Computed values

In the lab, the (110) surface of GaP (F-43m) shows an ionisation energy of 6.01 eV ((110) face). Within r2SCAN, the (110) surface of zinc-blende GaP in F-43m (5.8 Å film) is found to have an ionization energy of 5.65 eV. Within r2SCAN, a neutral niobium vacancy in NbSiC2 in P6_3mc, #186 (32 atoms per supercell) is found to have a mean outward shift of the defect site's first shell of neighbours of 0.113 Å and a largest shift of a host atom of 0.329 Å. the (100) Ga2Al3P3As2 surface in Imm2, #44 (slab thickness = 7.9 Å) was studied in LDA (remark: doubtful: it includes the strain energy of another functional's geometry), where its surface energy equals 0.96 J/m2. The (110) surface of half-Heusler LiCdAs in F-43m (6.7 Å film) was studied in PBE, where its ionization energy equals 4.32 eV. Pt3NiSi4 in Pm, #6 was studied in PBEsol, where its bulk modulus equals 194 GPa. the (11-20) ScNbCo2Sb2 surface in R3m, #160 (slab thickness = 4.2 Å) was studied in PBE, where its ionization energy equals 3.93 eV. Ti2TaNi2PdGe3 in Amm2, #38 was studied in PBE, where its density of states within about 0.4 eV of the Fermi level equals 0.674 states/eV per atom and its energy of mixing from Ti2TaPd3Ge3 and Ti2TaNi3Ge3 in the Amm2 structure equals 3.174 meV/atom. Within LDA, the (0001) Li3Ga2 surface in R-3m, #166 (slab thickness = 9.2 Å) (remark: doubtful: it includes the strain energy of another functional's geometry) is found to have a surface energy of 2.08 J/m2.